Simulation summary

1. RaMgBiH in P3m1, trigonal: r2SCAN+rVV10 average volume per atom 28 Å3/atom
2. Ta3RuPt2 in Pmma, orthorhombic: DFT (r2SCAN) average volume per atom 16 Å3/atom
3. CsRbBi in R3m, rhombohedral: r2SCAN+rVV10 average volume per atom 50 Å3/atom
4. C24H24F6PS16 in P-1, triclinic: r2SCAN+rVV10 average volume per atom 12 Å3/atom [experimental value: volume = 12.77 Å³/atom (298 K, diffraction)]
5. Li3SmSb2 in P-3m1, trigonal: DFT (r2SCAN) average volume per atom 22 Å3/atom
6. MFM-300(Sc) (C16H8O10Sc2): r2SCAN+rVV10 average volume per atom 20 Å3/atom
7. MnPt5Au2 in I4/mmm, tetragonal: DFT (r2SCAN) average volume per atom 16 Å3/atom
8. Sc2TaRu3 in Cmmm, orthorhombic: DFT (r2SCAN) average volume per atom 16 Å3/atom
9. La3CuGa in P21/m, monoclinic: DFT (r2SCAN) average volume per atom 28 Å3/atom
10. SrLa2In3 in P4/mmm, tetragonal: DFT (r2SCAN) average volume per atom 32 Å3/atom
11. Ta4Mn3Fe in Pmmm, orthorhombic: DFT (r2SCAN) average volume per atom 14 Å3/atom
12. Sc5Si2Sb in I4/mcm, tetragonal: DFT (r2SCAN) average volume per atom 21 Å3/atom
13. ScRh4CuIn2 in P4/mmm, tetragonal: DFT (r2SCAN) average volume per atom 15 Å3/atom
14. C28H34N4 in P-1, triclinic: r2SCAN+rVV10 average volume per atom 8 Å3/atom
15. TaPt5 in C2/m, monoclinic: DFT (r2SCAN) average volume per atom 16 Å3/atom
16. Na2Mg2AsP in P4mm, tetragonal: DFT (r2SCAN) average volume per atom 22 Å3/atom
17. La2U2O7 in Fd-3m, cubic: r2SCAN+U average volume per atom 16 Å3/atom
18. C12H13N5O2 in P-1: r2SCAN+rVV10 average volume per atom 9 Å3/atom
19. Mn2Ga2Se5 in P-3m1: r2SCAN+rVV10 average volume per atom 23 Å3/atom
20. NaAg(BF4)2 in R-3, rhombohedral: DFT (r2SCAN) average volume per atom 11 Å3/atom
21. Hf4N3S in P63/mmc, hexagonal: DFT (r2SCAN) average volume per atom 13 Å3/atom
22. RbTlHgBr4 in P21/m, monoclinic: r2SCAN+rVV10 average volume per atom 35 Å3/atom
23. Pd12Au3Bi in P4/mmm, tetragonal: DFT (r2SCAN) average volume per atom 16 Å3/atom
24. CaY2F8 in Cm, monoclinic: DFT (r2SCAN) average volume per atom 13 Å3/atom